Calculated properties

- beta-Si3N4(0001) surface (P63/m, No. 176), 7.3 Å film: PBE+D3(BJ) (remark: doubtful: it includes the strain energy of another functional's geometry) surface formation energy 3.03 J/m2; vs expt.: Si3N4 (phase not stated): mean surface energy 1.8 J/m² (clean powder)
- AlSb (F-43m): DFT-PBEsol volume per atom 29.3 Å3/atom; vs expt.: volume 28.86 Å³/atom (diffraction)
- tetragonal In3GaTe4 (I422, No. 97): DFT-PBE (remark: doubtful: the cell and its end members may not have kept one structure) formation energy referenced to the I4/mcm phases of InTe and GaTe 26.11 meV atom⁻¹
- tetragonal TiMoN(110) surface (I41md, No. 109), 7.4 Å film: DFT-r2SCAN density of electronic states g(E) within roughly 0.2 eV on either side of the Fermi level 0.738 states/eV per atom
- AlN (F-43m), neutral Li interstitial, 32-atom cell, Al-rich: DFT-r2SCAN formation energy E_f 2.73 eV
- orthorhombic Si2CGe(100) surface (Pmn21, No. 31), 6.7 Å film: DFT-PBEsol electron affinity (EA) 4.55 eV
- rock-salt InN: DFT-PBE volume per atom 13.0 Å3/atom; vs expt.: InN (P63mc): volume 15.39 Å³/atom (diffraction)
- rhombohedral Sn3Si5 (R3m, No. 160), neutral Si vacancy (site 3 of 5), 32-atom cell: DFT-PBE average outward relaxation of the first-neighbor shell around the defect 0.474 angstrom, maximum change in position of a host atom 0.845 angstrom
- trigonal MgZnSSe(11-20) surface (P3m1, No. 156), 8.1 Å film: DFT-PBE valence band maximum below the vacuum level 6.11 eV
- triclinic HfCl4 (P-1, No. 2), neutral Cl vacancy (2-fold site), 30-atom cell: PBE+D3(BJ) net spin magnetic moment per cell 1 Bohr magnetons, largest atomic spin magnetic moment 0.300 Bohr magnetons
- cubic Sr2LaIn (Fm-3m, No. 225): r2SCAN+rVV10 density of electronic states g(E) within roughly 0.4 eV on either side of the Fermi level 1.435 states/eV per atom
- Sn4S7Se (Cm): PBE+D3(BJ) heat of formation -0.51 eV per atom
- tetragonal Ti4CN3 (P4/mmm, No. 123), neutral interstitial C, 32-atom cell: DFT-PBE maximum change in position of a host atom 1.292 angstrom
- monoclinic W2MoGeSi5 (Cm, No. 8), neutral Mo-on-W antisite (next to 3 Ge and 7 Si), 27-atom cell, from the pure elements: DFT-r2SCAN formation energy E_f -0.54 eV
- tetragonal TaNbC2(110) surface (P4/mmm, No. 123), 6.7 Å film: DFT-r2SCAN density of electronic states g(E) within roughly 0.2 eV on either side of the Fermi level 0.346 states/eV per atom
- monoclinic YAl2InN4 (P2/m, No. 10): DFT-r2SCAN (remark: doubtful: the result may have an error that comes from the set-up or the analysis) effective mass of electrons 0.25 m_e
- trigonal HfZr2N3(10-10) surface (P-3m1, No. 164), 5.5 Å film: r2SCAN+rVV10 (remark: doubtful: it includes the strain energy of another functional's geometry) surface formation energy 2.94 J/m2
- CdI2-type MgI2 (P-3m1, No. 164): revPBE computed lowest direct bandgap 3.927 eV
- GaAlPSb (R3m), (11-20) surface, 4.2 Å film: DFT-r2SCAN computed lowest direct bandgap 2.134 eV
- monoclinic Nb2AsP (Pc, No. 7): DFT-PBEsol heat of formation -0.92 eV per atom
- TiSi, (001)-cut slab, about 10 Å thick, with Sn for the outermost Si: DFT-PBE density of electronic states g(E) within roughly 0.2 eV on either side of the Fermi level 0.580 states/eV per atom, spin polarization around the Fermi energy -7.07 %, largest atomic spin magnetic moment 0.469 Bohr magnetons
- ZrTiHf4S12, two-dimensional structure: optB88-vdW electron affinity (EA) 5.79 eV
- WCuAl4 (Cmme), Fe substituting for Cu, 1 in 6: DFT-PBE (remark: doubtful: it includes the strain energy of another functional's geometry) substitution energy E_sub -0.75 eV
- monoclinic TiSnSe4 (P21/m, No. 11), two-dimensional structure, 1 layer: r2SCAN+rVV10 electron affinity (EA) 5.40 eV